{"formula": "Ni3 P1", "sg": "Pnma", "xc": "DFT (r2SCAN)", "unscreened plasma energy of free electrons [eV]": 3.43, "least unscreened plasma energy over polarisations [eV]": 2.53, "plasmonic quality −ε1/ε2 at 633 nm": 0.39, "sunlight absorbed by an opaque piece [%]": 41, "daylight through a 10 nm film [%]": 32, "mean interband ε2 from 800 to 2500 nm": 40}
{"formula": "NaLiHg2F6", "sg": "R-3", "xc": "DFT (r2SCAN)", "mean Bader charge (Na) [e]": 0.89, "mean Bader charge (Li) [e]": 0.92, "mean Bader charge (Hg) [e]": 1.31, "mean Bader charge (F) [e]": -0.74}
{"formula": "Cs4 La3 Pa1 Se8", "sg": "R-3m", "xc": "r2SCAN+rVV10", "nearest neighbours (Pa–Se) [Å]": 2.94, "nearest neighbours (La–Se) [Å]": 3.02, "nearest neighbours (Cs–Se) [Å]": 3.59}
{"formula": "MnRhGe", "sg": "Pnma", "xc": "DFT (r2SCAN)", "volume [Å³ per atom]": 15, "experiment": "MnRhGe (Ima2): volume = 14.71 Å³/atom (diffraction)"}
{"formula": "LiCaSb", "sg": "Pnma", "xc": "DFT (r2SCAN)", "elastic constant (C11) [GPa]": 85.2, "elastic constant (C12) [GPa]": 20.3, "elastic constant (C13) [GPa]": 11.2, "elastic constant (C22) [GPa]": 87.8, "elastic constant (C23) [GPa]": 32.6, "elastic constant (C33) [GPa]": 53.2}
{"formula": "C1 Mg1 N2", "sg": "Pnma", "xc": "DFT (r2SCAN)", "electron mass (along c) [m_e]": 0.38, "electron mass (along b) [m_e]": 1.7, "electron mass (along a) [m_e]": 42}
{"formula": "Ca2 O1 Sb2 Sr1 Yb1", "sg": "I4mm", "xc": "r2SCAN+rVV10", "absorption of a small sphere in water (400 to 700 nm) [μm²/μm³]": 5.3, "absorption of a small sphere in water (700 to 1350 nm) [μm²/μm³]": 2.5}
{"formula": "Ba4 Cl1 Ge3 Na1 S10", "sg": "P63", "xc": "r2SCAN+rVV10", "calculated least direct gap [eV]": 2.36, "experiment": "band gap = 3.49 eV"}
{"formula": "Al1 Ir3 La2", "sg": "R-3m", "xc": "DFT (r2SCAN)", "states at the Fermi level per eV per atom of its element (La 5d)": 0.31, "states at the Fermi level per eV per atom of its element (La 4f)": 0.053, "states at the Fermi level per eV per atom of its element (Ir 5d)": 0.25, "states at the Fermi level per eV per atom of its element (Al 3p)": 0.20}
{"formula": "C1 S1 Te2 Y4", "sg": "P2/m", "xc": "DFT (r2SCAN)", "nearest neighbours (Y–C) [Å]": 2.52, "nearest neighbours (Y–S) [Å]": 2.76, "nearest neighbours (Y–Te) [Å]": 3.02}
{"formula": "Br4 Li2 Ni1", "sg": "Cmmm", "xc": "r2SCAN+U", "electron density of states mass [m_e]": 6.6, "effective density of conduction states at 300 K [per cm³]": 4.3e+20, "distance to the next conduction band of its spin [eV]": 0.06, "hole mass [m_e]": 1.4, "hole density of states mass [m_e]": 3.7, "effective density of valence states at 300 K [per cm³]": 1.8e+20}
{"formula": "ordered HfTe1.5S0.5", "sg": "C2/m", "xc": "r2SCAN+rVV10", "shear modulus [GPa]": 14.1, "Young's modulus [GPa]": 35.2, "Poisson ratio": 0.25, "density [g/cm³]": 7.03, "hydrostatic bulk modulus [GPa]": 17.8, "universal anisotropy index": 7.1}
{"formula": "Al4 Gd1 Ge2 Ni1", "sg": "R-3m", "xc": "DFT (r2SCAN)", "shear modulus [GPa]": 64.4, "Young's modulus [GPa]": 157, "Poisson ratio": 0.22, "density [g/cm³]": 5.24, "hydrostatic bulk modulus [GPa]": 93.5, "universal anisotropy index": 0.18}
{"formula": "Sr2Ag2USe5", "sg": "C2/m", "xc": "r2SCAN+rVV10", "hole mass (along b) [m_e]": 0.57, "hole mass (along a) [m_e]": 7.6}
{"formula": "AuScTe2", "sg": "P-421m", "xc": "r2SCAN+rVV10 shifted to the HSE06 gap", "refractive index at 589 nm (across c)": 5.61, "refractive index at 589 nm (along c)": 4.50}
{"formula": "Cu2 Na2 Se4 Zr1", "sg": "C2/m", "xc": "DFT (r2SCAN)", "mean Bader charge (Na) [e]": 0.87, "mean Bader charge (Cu) [e]": 0.34, "mean Bader charge (Zr) [e]": 2.02, "mean Bader charge (Se) [e]": -1.11}